Computed values

4H-Si (P6₃/mmc); GFN1-xTB (tight binding); compression modulus: 83 GPa [experiment: Si (phase not stated): bulk modulus = 99.2 GPa (single crystal, 77.2 K, from single-crystal elastic constants)]
Ba2BiVO6 (I4/m); DFT-PBE; atomic volume: 15.3 Å^3/atom
SbFeO₃ (P4mm); HSEsol; maximum local spin moment: 4.068 μB
3R-MoSSe, +2% uniaxial strain along [11-20], other dimensions held; HSE06@PBE; computed electronic band gap: 1.10 eV [experiment: MoSSe (P3m1): band gap = 1.96 eV (film, 1 layer, 13 K, scanning tunnelling spectroscopy)]
Cs₂ClBr (P4/mmm), -3% biaxial strain in the (001) plane; DFT-PBEsol; computed electronic band gap: 4.70 eV
PdSe (P42/mmc); DFT (r2SCAN); compression modulus: 90 GPa
In₂GaAlO₆ (indium gallium aluminum oxide) (R3); DFT-PBEsol; electron effective mass: 0.23 m0
Ga₅AlN₅P (P3m1), at 4 GPa; PBEsol+D3(BJ); density of states within about 0.4 eV of the Fermi energy: 0.052 states/eV per atom
InGa₆AlN₈ (indium gallium aluminum nitride) (Cm), +1.5% uniaxial strain along [100]; GFN1-xTB (tight binding); atomic volume: 13.5 Å^3/atom
Ga₂AlNSb₂ (I-4m2), +2% biaxial strain in the (110) plane; DFT-PBE; perpendicular strain ε⊥ along the (110) normal: -2.453 %
rock-salt HfC (Fm-3m); AM05; atomic volume: 12.2 Å^3/atom
Ga₅AlAs₆ (gallium aluminum arsenide) (C222), +2% biaxial strain in the (001) plane; DFT-PBE; atomic volume: 24.4 Å^3/atom
Mg₂NiCd₂Zn intermetallic (F222), +1% uniaxial strain along [100]; DFT (r2SCAN); a-axis length: 5.403 Å; unit-cell parameter b: 8.623 Å; length of lattice vector c: 18.39 Å; density ρ: 6.165 g/cm3; avg. NN distance rNN: 2.637 Å; minimum first-shell distance around Cd: 2.692 Å
TaSi₄C₅ (P3m1); GFN1-xTB (tight binding); density of states within about 0.2 eV of the Fermi energy: 0.323 states/eV per atom; Hill-averaged shear modulus GH: 96.02 GPa; VRH Young's modulus: 245.4 GPa; elastic tensor component C11: 341.6 GPa; elastic tensor component C12: 119.7 GPa; elastic tensor component C13: 88.89 GPa
Pd₂GeSi (P2₁/m); MACE-MPA-0 (machine-learned potential); compression modulus: 125 GPa
WMoS₂Se₂ (P-6m2), -2% uniaxial strain along [1-100]; PBE+D3(BJ); avg. transverse strain εT: 0.358 %